Simulation summary

According to DFT-PBEsol, Pb2Ge2STe3 [R3m] (+3.6% biaxial strain in (0001), no Poisson relaxation) has a calculated band gap E_g of 0.72 eV. At the DFT-HSE06 level, AlGa2In2As2P3 [Cm] shows a calculated band gap E_g of 1.81 eV. According to DFT-HSE06, SnGeSeTe [R3m] (+3% biaxial strain in the (0001) plane, other dimensions held) has a calculated band gap E_g of 0.89 eV. At the DD-RSH-CAM+SOC level, Cd3BeTe4 [P3m1] shows a calculated band gap E_g of 1.82 eV. According to optPBE-vdW, ZrPSe [Immm] has a calculated band gap E_g of 0.00 eV. At the DFT (LDA) level, kesterite-type ZnCu2GeS4 shows a calculated band gap E_g of 0.64 eV. Measurements on ZnCu2GeS4 (I-4) find a band gap of 2.07 eV (300 K, optical transmission). At the DFT-HSE06 level, MnCd2S3 [P63mc] (+2% (11-20) biaxial strain) (remark: not the ground state) shows a calculated band gap E_g of 1.81 eV. According to HISS, RhBiSe [P213] has a calculated band gap E_g of 0.94 eV. At the r²SCAN+rVV10 level, Ge5C [P3m1] shows a calculated band gap E_g of 0.00 eV. At the B1WC level, PrTeF [P4/nmm] shows a calculated band gap E_g of 0.96 eV. At the DFT-PBEsol level, CdSrC2N4 [R-3m] ((2,2) superlattice) shows a calculated band gap E_g of 2.45 eV. At the DFT-PBEsol level, Ta2MgO6 [P42/mnm] (-1.5% (001) biaxial strain) shows a calculated band gap E_g of 3.00 eV. In the lab, Ta2MgO6 (P42/mnm) shows an optical gap of 4.28 eV (at an unstated temperature, from the absorption edge in transmission, on a single crystal).